First-principles data

crystal	space group	system	functional	remark	result	experimental value
AgCu$_{5}$	P4/mmm	-1.5% uniaxial strain along [110]	DFT (PBEsol)	doubtful: the k-mesh, or the interpolation on it, may be too coarse	energy relative to the unstrained cell 0.367 meV/atom; uniaxial stress, positive in tension -0.669 GPa	-
strontium carbonate (SrCO$_{3}$)	R3m	+1% uniaxial strain along [1-100]	DFT (r2SCAN)	without LO-TO splitting	highest zone-center phonon 1439 cm-1	unstrained SrCO3 (Pnma): highest zone-centre phonon 1546 cm⁻¹ (298 K, Raman spectroscopy)
Sc4ZrRh	P4/mmm	-	PBEsol+DMFT	-	largest lasting moment of a d shell in the paramagnet 0.078 μB; largest instantaneous moment of a d shell 1.186 μB; mass enhancement of the quasiparticles 1.015	-
MgZn2O3	I4/mmm	+1.5% biaxial strain in the (001) plane	DFT (r2SCAN)	-	energy relative to the unstrained cell 3.364 meV/atom; mean in-plane stress, positive in tension 3.639 GPa	-
Ga$_{3}$PAsBi	Imm2	-	optB88-vdW	-	formation energy -0.2 eV/atom	-
Sc2MoAlGa2	C2/m	-	hybrid DFT (HSE06)	-	calculated band gap 0.0 eV	-
V$_{2}$MoMn	F$\bar{4}$3m	-	DFT (r2SCAN)	-	lowest optical phonon at the zone centre (negative if imaginary) 252.7 cm⁻¹	-
SrMgZnGa$_{2}$	I$\bar{4}$m2	at 1 GPa	DFT (PBEsol)	-	lowest optical phonon at the zone centre (negative if imaginary) 93.14 cm⁻¹	-
BaRh$_{2}$Ga	R$\bar{3}$m	-	PET-OMAD-S (machine-learned potential)	-	bulk modulus 54 GPa	-
ε-molybdenum trioxide	-	-1.5% uniaxial strain along [001]	r2SCAN+rVV10	-	lowest optical phonon at the zone centre (negative if imaginary) 101.8 cm⁻¹	-
Sc$_{2}$In$_{2}$AlN$_{5}$	R$\bar{3}$m	-	DFT (r2SCAN)	-	lattice constant a 3.183 Å; lattice constant c 38.67 Å; density 6.117 g/cm³; mean distance to the nearest neighbour 2.227 Å; shortest distance from In to its first shell of neighbours 2.294 Å; longest distance from In to its first shell of neighbours 2.299 Å	-
Ba$_{3}$PtN	Pm$\bar{3}$m	-	LAK	-	volume 33 Å³/atom	-